DFT results

Calculations on K2Ba2W3O12 [P1] with r2SCAN yield a volume of 21 Å³ per atom.
With r2SCAN, we obtain for Sc$_3$Zn$_6$Li$_5$S$_{13}$ [P3m1] a volume of 18 Å³ per atom.
Calculations on Be$_3$CuRu$_2$ [P$\bar{3}$m1] with r2SCAN yield a volume of 10 Å³ per atom.
With r2SCAN, we obtain for WLa$_3$N$_5$ [P6$_3$mc] a volume of 17 Å³ per atom.
Calculations on KBiF6 (potassium hexafluorobismuthate) [P4_2/mcm] with r2SCAN yield a volume of 18 Å³ per atom. As measured, KBiF6 (P-4c2) has a volume of 17.33 Å³/atom (diffraction).
Calculations on Na<sub>3</sub>MgNbO<sub>5</sub> (sodium magnesium niobium oxide) [P1, triclinic] with r2SCAN yield a volume of 12 Å³ per atom.
With HSE06, we obtain for PdLi$_2$Cl$_4$ [Cmce] a volume of 21 Å³ per atom.
With r²SCAN+U, we obtain for CsNiI3 [Pm-3m] a volume of 36 Å³ per atom. When CsNiI3 (P63/mmc) is measured, the volume is 36.41 Å³/atom (100 K, diffraction).